Formula, Symmetry, System, experiment, Functional, Remark, Result
Mg2OS3Zn2, Cm, -, -, GW (G₀W₀@PBE), -, calculated band gap 2.77 eV
RbMgAuS2, Cmme, -, -, hybrid DFT (HSE06), -, E_f -1.12 eV/atom
Al9Nb2Ti, Fmmm, at 2.5 GPa, -, r2SCAN+SOC, -, density of states within about 0.4 eV of the Fermi energy 0.262 states/eV per atom
GaOSc3, Pm-3m, on the lattice of Sc3AlO, -, DFT (LDA), -, density of states within about 0.2 eV of the Fermi energy 0.565 states/eV per atom
cubic mercuric telluride, F-43m, +1% uniaxial strain along [111], "HgTe (zinc blende, F-43m): highest zone-centre phonon 116 cm⁻¹ (film, 1.5 K, resonant Raman scattering)", DFT (r2SCAN), without LO-TO splitting, top zone-centre optical mode 100 cm-1
AgMg2Pd, P4/mmm, -, -, DFT (PBEsol), -, E_f -0.47 eV/atom
Ba4SSe3, Pmmm, -, -, DFT (r2SCAN), doubtful, electron band mass 0.43 m_0
Cs2F4Zn, I4/mmm, -, -, DFT (PBEsol), -, bulk modulus B 33 GPa
Pd2Ti3W, Cmmm, at 4.5 GPa, -, HSE12s+SOC, -, calculated band gap 0.00 eV
Mg2STe, P3m1, -, -, DFT (r2SCAN), -, "minimum optical phonon frequency ω_min at the Γ point (imaginary modes negative) 66.55 cm-1; lattice thermal conductivity at 300 K, averaged over x, y and z 11.69 W/(m·K); lattice contribution to the thermal conductivity normal to the c axis at 300 K 12.92 W/(m·K); κL,c(300 K) 9.236 W/(m·K); lattice thermal conductivity (κxx + κyy + κzz)/3 at 300 K with one isotope per element 12.36 W/(m·K)"
CsLuO2, P6_3/mmc, on the lattice of RbLuO2, -, PET-OMAD-S (machine-learned potential), -, minimum optical phonon frequency ω_min at the Γ point (imaginary modes negative) 54.79 cm-1
CsKNaSb, P-3m1, -1.5% uniaxial strain along [11-20], -, DFT (r2SCAN), -, calculated band gap 0.84 eV